First-principles data

Formula & Space group & System & Theory & Cell volume per atom [Å^3/atom] & lab value \\
\hline
hexagonal WMoTe4 & P-6m2 & - & PBE+rVV10L & 25 & - \\
tetragonal RbNaPb2Cl6 & P4/mmm & - & SevenNet-l3i5 (machine-learned potential) & 37 & - \\
tetragonal YSc2InN4 & I-4m2 & - & PET-OMat-S+D3(BJ) (machine-learned potential) & 12 & - \\
cubic GaAl3N4 & P-43m & at 16 GPa & LDA & 10 & - \\
orthorhombic LiAgF2 & Pmn21 & - & PBE+D3(BJ) & 13 & - \\
tetragonal CrMoO6 & P4212 & - & MACE-MPA-0 (machine-learned potential) & 14 & - \\
rhombohedral HfNbCN & R3m & +4.5% (0001) biaxial strain & PBEsol & 12 & - \\
tetragonal Sr2ZrRuO6 & P4/mmm & at 2 GPa & PBE & 13 & - \\
monoclinic HfTi3O8 & P2/m & +2.4% (001) biaxial strain & GFN1-xTB (tight binding) & 10 & - \\
Y2TaNbO8 & P2 & at 12 GPa & LDA & 11 & - \\
trigonal ZrTaSnS6 & P3m1 & at 4 GPa & PBE+D3(BJ) & 19 & - \\
trigonal GeSi2 & P-3m1 & +3.6% (0001) biaxial strain & MACE-MPA-0 (machine-learned potential) & 22 & - \\
cubic NiS (nickel(II) sulfide) & Fm-3m & +1% (001) biaxial strain & PBEsol & 13 & unstrained NiS (R3m): volume = 13.96 Å³/atom (diffraction) \\
LaYAl2O6 & I-42m & -2.4% biaxial strain in the (001) plane & MACE-MPA-0 (machine-learned potential) & 10 & - \\
trigonal Sn2S3Se & P3m1 & at 1 GPa & r²SCAN+D3(BJ) & 23 & - \\
MnSnTa2O8 & C2/m & spins alternating (110) planes & vdW-DF-cx & 14 & - \\
Fe2Ni & P-3m1 & - & MACE-MPA-0 (machine-learned potential) & 12 & - \\
monoclinic Li2TaNbO6 & C2 & ε_[010] = +3.6%, uniaxial & PBEsol & 12 & - \\
Ga2AsCl & Pmn21 & - & PET-MAD-S 1.6 (machine-learned potential) & 27 & - \\
hexagonal PbZnSe2 & P-6m2 & - & rev-vdW-DF2 & 31 & - \\
orthorhombic Ti2CuAl & Cmmm & - & optB88-vdW & 15 & - \\
CaFe2O4-type CaCo2O4 & - & ε_[100] = +1%, uniaxial & PBEsol & 9 & - \\
Li2AuGe & F-43m & at 1.5 GPa & PBE & 15 & Li2AuGe (F-43m) at ambient pressure: volume = 14.68 Å³/atom (diffraction) \\
MgFe2O4 & Cmcm & - & PBE & 10 & MgFe2O4 (P4122): volume = 9.98 Å³/atom (diffraction) \\